Simulation summary

With PBE, we obtain for monoclinic ordered Ba₀.₇₅Sr₀.₂₅CoO₃ in Pm, No. 6 (ferromagnetic configuration) a magnetization M of 0.20 μ_B/atom.

With PBEsol, we obtain for cubic MoCs₃F₆ in Fm3̄m, No. 225 (15 GPa) a magnetization M of 0.30 μ_B/atom.

Calculations on orthorhombic PtPdCoMn in Pmm2, No. 25 (at the lattice parameters of MnCoPdNi) with PBE yield a magnetization M of 1.51 μ_B/atom.

With PBEsol, we obtain for NbMoO5 in Amm2 a magnetization M of 0.08 μ_B/atom.

With PBEsol, we obtain for tetragonal PdRuGe in P4/nmm, No. 129 (biaxial ε_∥ = -1.5%, (001) plane) a magnetization M of 0.00 μ_B/atom.

Calculations on GdLa3Cu5As8 in Amm2 with PBE+U yield a magnetization M of 0.41 μ_B/atom.

Calculations on tetragonal CrIn₂F₄ in I4/mmm, No. 139 with HSE06 yield a magnetization M of 0.54 μ_B/atom.

Calculations on rhombohedral Fe₂O₃ in R3̄c, No. 167 (biaxial ε_∥ = +1.5%, (101̄0) plane) with PBEsol yield a magnetization M of 0.40 μ_B/atom. In the lab, unstrained Fe2O3 (γ) shows a saturation moment per atom of 0.46 μB (0 K).

With LAK, we obtain for bcc Fe in Im-3m (+2.4% uniaxial strain along [001]) a magnetization M of 2.60 μ_B/atom. In the lab, unstrained Fe (Im-3m) shows a saturation moment per atom of 2.22 μB (ground state).

Calculations on CoPtAl2 in P4/mmm with RPBE yield a magnetization M of 0.20 μ_B/atom.

Calculations on orthorhombic ordered Hf₀.₅Zr₀.₅MoO₄ in C222, No. 21 with PBE yield a magnetization M of 0.30 μ_B/atom.

Calculations on AgCuCr2O4 in C2/m with WC+U yield a magnetization M of 0.75 μ_B/atom.

With r²SCAN, we obtain for tetragonal FeSbO₄ in I4₁md, No. 109 a magnetization M of 0.00 μ_B/atom.

With LDA, we obtain for trigonal NiCoSbI in P3m1, No. 156 a magnetization M of 0.59 μ_B/atom.

Calculations on trigonal Sn₂Cu₂CeLa in P3̄m1, No. 164 with PBE+D3 yield a magnetization M of 0.15 μ_B/atom.

Calculations on rhombohedral AlFeLa₂O₆ in R3̄, No. 148 (biaxial ε_∥ = -1.6%, (0001) plane) with PBEsol (remark: doubtful: the run may have ended in a false, metastable or unconverged electronic or spin state) yield a magnetization M of 0.10 μ_B/atom.

Calculations on cubic GaMn in P2₁3, No. 198 with r²SCAN yield a magnetization M of 1.48 μ_B/atom.

Calculations on orthorhombic Co₂Fe₄Mn in Fmm2, No. 42 with PBE yield a magnetization M of 2.02 μ_B/atom.

With PBE+D3(BJ), we obtain for tetragonal PbMnF₆ in P4/mmm, No. 123 (at the lattice parameters of HgPbF₆) a magnetization M of 0.46 μ_B/atom.

Calculations on cubic MnSi in F4̄3m, No. 216 with r²SCAN yield a magnetization M of 1.40 μ_B/atom. When MnSi (P213) is measured, the saturation moment per atom is 0.2 μB (magnetization measurement).

Calculations on L10 PtFe in P4/mmm, No. 123 with BLYP yield a magnetization M of 1.61 μ_B/atom. Experimentally, it has a net moment of 1.7 μB/atom.

Calculations on orthorhombic Co₆Mn in Cmcm, No. 63 with MS2 yield a magnetization M of 1.55 μ_B/atom.

With PBEsol, we obtain for orthorhombic FeCsS₂ in Immm, No. 71 ([010] axis strained uniaxially by +1.5%) a magnetization M of 0.00 μ_B/atom.

With PBE, we obtain for orthorhombic Al₃ZnCrLa in Pmma, No. 51 a magnetization M of 0.38 μ_B/atom.